tricesium phosphate (space group No. 121) was studied in r²SCAN, where its mean atomic volume equals 23 Å3/atom.
the calcium platinum gold arsenide Ca2PtAuAs2 (space group No. 187) was studied in r²SCAN+rVV10, where its D_calc equals 7.94 g cm⁻³, its decomposition energy ΔEd (compound minus competing phases) equals 16 meV per atom, its cohesive energy equals 4.46 eV atom⁻¹ and its density of states at the Fermi energy equals 0.30 per eV per atom.
Within HSE, NiAsP7 (space group No. 12) is found to have a theoretical min. direct gap of 1.29 eV.
Within r²SCAN+rVV10, Na3Li(SO4)2 (space group P-3m1) is found to have a net spin moment of 0.0 μB/atom.
the tantalum niobium sulfide Ta2NbS6 (space group No. 162) was studied in optB86b-vdW, where its D_calc equals 6.23 g cm⁻³, its decomposition energy ΔEd (compound minus competing phases) equals 22 meV per atom and its density of states at the Fermi energy equals 0.54 per eV per atom.
Within r²SCAN, BeAg2SiO4 (space group No. 21) is found to have a D_calc of 5.60 g cm⁻³, a decomposition energy ΔEd (compound minus competing phases) of 82 meV per atom and a cohesive energy of 5.06 eV atom⁻¹.
the calcium dysprosium sulfide CaDyS2 (space group No. 227) was studied in r²SCAN, for the best-conducting or the mean polarisation, where its energy ħω_pl of the lowest plasma resonance (highest-conductivity or mean polarisation) equals 2.21 eV.
Within HSE, NbOCl3·H2O (space group No. 1) is found to have a theoretical energy gap of 4.1 eV.
Rb2OTe (space group No. 157) was studied in r²SCAN, where its theoretical Kane energy parameter of the lowest vertical band-to-band transition equals 0.57 eV.
Measurements on PbF2 (Fm-3m) find a band gap of 5.0 eV (CaF2 type, approximate). Within DD-r²SCANH with spin-orbit coupling, PbF2 (space group Fm-3m) is found to have a theoretical energy gap of 6.9 eV.
the niobium carbide Nb9C8 (space group No. 162) (wavelength: 633, thickness: 10) was studied in PBEsol, from the optical spectrum, where its ħω_p (Drude) equals 3.57 eV.
the rhodium iridium oxide RhIrO4 (space group No. 65) was studied in r²SCAN, where its D_calc equals 9.47 g cm⁻³, its decomposition energy ΔEd (compound minus competing phases) equals -8 meV per atom, its cohesive energy equals 4.97 eV atom⁻¹ and its density of states at the Fermi energy equals 0.43 per eV per atom.
PSCl (space group No. 64) was studied in r²SCAN+D4, where its D_calc equals 1.90 g cm⁻³ and its decomposition energy ΔEd (compound minus competing phases) equals 50 meV per atom.
Within rev-vdW-DF2, Ga2AsSeBr (space group No. 31) is found to have a ΔHf of -0.5 eV atom⁻¹.
KTaSiO5 (space group P41) was studied in r²SCAN, where its mean atomic volume equals 15 Å3/atom.
LiCa2RhH6 (space group Fm-3m) was studied in r²SCAN, where its D_calc equals 3.29 g cm⁻³, its cohesive energy equals 3.09 eV atom⁻¹ and its density of states at the Fermi energy equals 0.216 per eV per atom.
Within r²SCAN, NiAs-type scandium monotelluride is found to have a root-mean-square Fermi speed ⟨v_F²⟩^(1/2) of 3.72 10⁵ m/s.
Within HSE, cubic zinc(II) cyanide (space group No. 215) is found to have a theoretical energy gap of 7.7 eV.
the Zr-Ta-Tc-Os compound ZrTaTcOs (space group No. 216) was studied in r²SCAN, where its ΔHf equals -0.6 eV atom⁻¹.
Within HSE, Li3AuO2H2 (space group No. 59) is found to have a theoretical min. direct gap of 2.36 eV.
K8Sb2S9 (space group No. 164) was studied in r²SCAN, where its D_calc equals 1.93 g cm⁻³ and its cohesive energy equals 3.05 eV atom⁻¹.
PdSeS (space group P213) was studied in r²SCAN, where its ΔHf equals -0.3 eV atom⁻¹.
Within HSE, RuPSe (space group No. 14) is found to have a theoretical min. direct gap of 2.18 eV.
Within r²SCAN, IrSbTe (space group No. 198) is found to have a net spin moment of 0.0 μB/atom.
Within r²SCAN+rVV10, SbSCl (space group Pnma) is found to have an effective electron mass mn* in the direction of lowest mass of 0.30 m_0, a heaviest principal electron mass of 1.71 m_0, an electron density-of-states effective mass of 1.30 m_0, a vertical energy gap from the conduction band edge to the next band up of 0.32 eV, a smallest splitting between the lowest and next conduction bands near the conduction band minimum of 0.18 eV and a minimum eigenvalue of the hole effective-mass tensor of 0.55 m_0.
the lutetium zinc gold selenide LuZn3AuSe5 (space group No. 156) was studied in HSE, where its theoretical min. direct gap equals 1.96 eV.
When Ca2CdP2 (Cmc21) is measured, the volume is 23.95 Å³/atom (296 K, diffraction). Within r²SCAN, the calcium cadmium phosphide Ca2CdP2 (space group No. 36) is found to have a mean atomic volume of 24 Å3/atom.
Pb4SBr6 (space group No. 8) was studied in r²SCAN+rVV10, where its theoretical min. direct gap equals 2.60 eV.
the sodium platinum boride Na5Pt3B (space group No. 189) was studied in r²SCAN, from the optical spectrum, where its ħω_p (Drude) equals 4.32 eV.
Within r²SCAN, the sodium zirconium nitride NaZr3N4 (space group No. 221) is found to have a mean atomic volume of 12 Å3/atom.
Ga2Si4O11 (space group No. 1) was studied in r²SCAN, where its mean atomic volume equals 14 Å3/atom.
the lithium cadmium fluoride Li2CdF4 (space group No. 65) was studied in r²SCAN, where its electronic contribution to the dielectric constant equals 2.13, its frequency of the softest optical mode at the Brillouin-zone center equals 74 cm⁻¹ and its maximum zone-center phonon frequency with LO-TO splitting equals 618 cm⁻¹.